First-principles data

Formula & Space group & Case & Functional & Remark & Result & observed \\
\hline
Bi3 O4 Se2 Y1 & Amm2 & (001) plane strained biaxially by -1% & r²SCAN+rVV10 & - & cell volume per atom 18 Å³/atom & - \\
Mg1 O2 V1 & C2/m & - & MACE-MPA-0+D3(BJ) (machine-learned potential) & - & cell volume per atom 10 Å³/atom & - \\
B3 BeS & - & uniaxial strain ε = -2% along [001] & r²SCAN & - & calculated lowest direct band-gap energy E$_{dir}$ 6.156 eV & - \\
Zr2TaRh & P4/mmm & - & PBEsol & - & cell volume per atom 18 Å³/atom & - \\
Al1 Cu1 Hf1 & P$\bar{6}$m2 & - & PBEsol & - & lowest Γ-point phonon frequency excluding acoustic modes (imaginary reported as negative) 28.03 cm⁻¹ & - \\
Pt3 Ru2 & R$\bar{3}$m & (0001) plane strained biaxially by +1.6% & PET-OMat-S (machine-learned potential) & - & cell volume per atom 15 Å³/atom & - \\
Ni2AuSn2 & P3m1 & at 12 GPa & HSE06 & - & calculated electronic band gap 0.0 eV & - \\
O2 Pb1 & I4/m & uniaxial strain ε = -3% along [110] & HSE06 & - & cell volume per atom 17 Å³/atom & unstrained O2 Pb1 (P42/mnm): volume = 13.88 Å³/atom (diffraction) \\
Mg1 Sb2 & Pna2$_{1}$ & - & r²SCAN+D3(BJ)-ATM & - & reciprocal of the direction-averaged inverse hole effective mass 0.642 m0 & - \\
Ba2 Hf1 O6 Pt1 & Fm$\bar{3}$m & - & MS0 & - & reciprocal of the direction-averaged inverse hole effective mass 2.000 m0 & - \\
Ca1 Hf1 Na2 Te4 & P2/m & (001) in-plane biaxial strain of -2.4%, no out-of-plane cell relaxation & PET-OMAD-S (machine-learned potential) & - & lowest Γ-point phonon frequency excluding acoustic modes (imaginary reported as negative) 46.28 cm⁻¹ & - \\
Hf2GaN & P63/mmc & +0.5% uniaxial strain along [1-100] & PBEsol & - & density of electronic states g(E) within roughly 0.2 eV on either side of the Fermi level 0.296 states/eV per atom; elastic strain energy 0.296 meV atom⁻¹; σ (uniaxial, tension positive) 1.281 GPa & - \\
As1 In3 N1 Sb1 & P3m1 & uniaxial strain ε = -0.5% along [1$\bar{1}$00] & r²SCAN & doubtful & isotropically averaged Drude plasma energy 2.030 eV & - \\
ordered SnPbSTe$_{0.5}$Se$_{0.5}$ & Pm & - & evGW0@r²SCAN & - & calculated lowest direct band-gap energy E$_{dir}$ 1.395 eV & - \\
InAsS4 & I-4 & - & optB88-vdW & doubtful: it includes the strain energy of another functional's geometry & ΔH$_{f}$ -0.3 eV atom⁻¹ & - \\
ordered Hf$_{1.5}$Ti$_{0.5}$CN & P4/mmm & - & PET-OMat-S (machine-learned potential) & - & bulk modulus K 246 GPa & - \\